Q: What does PET-MAD-S 1.6+D3(BJ) (machine-learned potential) give for rhombohedral InS (indium monosulfide) in R3m (constrained to the InSe lattice) (remark: without LO-TO splitting)?
A: The highest-frequency Γ mode without LO–TO splitting is 270 1/cm.
When unstrained InS (Pnnm) is measured, the highest zone-centre phonon is 317.6 cm⁻¹ (single crystal, 300 K, Raman scattering).

Task: estimate the HSE06+D3(BJ) result for Au2O in Pn-3m.
Answer: computed energy band gap 1.15 eV

Task: estimate the GGA-PBEsol result for Ti2RuAl3 in I-4m2.
Answer: V/N 15.3 Å^3/atom

Task: estimate the GGA-PBE result for a sheet of NbMoTe4.
Answer: mean distance to the closest neighbouring atom 2.782 Å, thickness between the outermost atoms 4.266 Å, lattice parameter a 3.357 Å, unit-cell parameter b 6.575 Å and average distance from the Nb site to its 8 nearest neighbors 2.869 Å

Task: estimate the rVV10 result for thiospinel CuRh2S4 (remark: doubtful).
Answer: density of states within about 0.4 eV of the Fermi energy 0.507 states/eV per atom

Q: What does MACE-MPA-0+D3(BJ) (machine-learned potential) give for triclinic As2S3 (arsenic trisulfide) in P-1 (uniaxial ε_[100] = -2.25%, ε_⊥ = 0)?
A: The strain energy E_s is 2.212 meV per atom and the uniaxial tensile stress (negative in compression) is -1.353 GPa.

Q: What does GGA-PBEsol give for AgAsO2 in C2 (+1% uniaxial strain along [001])?
A: The min. optical phonon freq. at Γ (imag. as negative) is 50.13 1/cm, the ε_∞ (isotropic average) is 4.625 and the orientationally averaged refractive index in the long-wavelength limit is 2.151.

Task: estimate the PET-MAD-S 1.6 (machine-learned potential) result for monoclinic ordered Ge0.2Si0.8C in Cm.
Answer: Voigt–Reuss–Hill shear modulus 170.9 GPa, Young's modulus (Voigt–Reuss–Hill average) 399.4 GPa, Poisson's ratio (Hill) 0.169, empirically estimated Vickers hardness 25.81 GPa, longitudinal wave speed c_L in a polycrystal 10.60 km/s and speed of sound (shear waves, polycrystal) 6.690 km/s

Q: What does PBE+D3(BJ) give for Ga4GeSe8 in C2/m?
A: The lattice parameter a is 17.19 Å, the unit-cell parameter b is 3.762 Å, the c lattice constant is 12.58 Å, the density ρ is 4.982 g/cm3, the mean distance to the closest neighbouring atom is 2.438 Å and the cell angle beta (conventional cell) is 126.3 degrees.

Q: What does GGA-PBE give for monoclinic WP2 (tungsten diphosphide) in C2/m?
A: The heat of formation is -0.38 eV per atom.

Task: estimate the GGA-PBEsol result for rhombohedral SrAl2NbO6 in R32.
Answer: density ρ 5.404 g/cm3, mean distance to the closest neighbouring atom 1.949 Å, lattice parameter a 5.234 Å, c lattice constant 12.84 Å and average distance from the Nb site to its 3 nearest neighbors 2.014 Å

Task: estimate the PET-OMat-S (machine-learned potential) result for cubic Mn3S4 in Fd-3m (remark: not the ground state).
Answer: bulk modulus K 22 GPa

Task: estimate the GGA-PBE result for rhombohedral ordered Ga0.5Al0.5N in R3m (+2% biaxial strain parallel to (0001)).
Answer: lattice strain Δd/d_0 of the (0001) planes -0.732 %

Task: estimate the r2SCAN meta-GGA result for a 2D form of GeBiSbTe4 (remark: doubtful: it includes the strain energy of another functional's geometry).
Answer: heat of formation -0.11 eV per atom

Q: What does r2SCAN meta-GGA give for monoclinic Hg3ZnCdSeTe4 in Cm?
A: The V/N is 32.6 Å^3/atom.

Task: estimate the GGA-PBE result for a 2D form of CdSnBr6 (constrained to the ZnSnBr6 lattice).
Answer: mean distance to the closest neighbouring atom 2.667 Å, thickness between the outermost atoms 3.164 Å and average distance from the Cd site to its 6 nearest neighbors 2.781 Å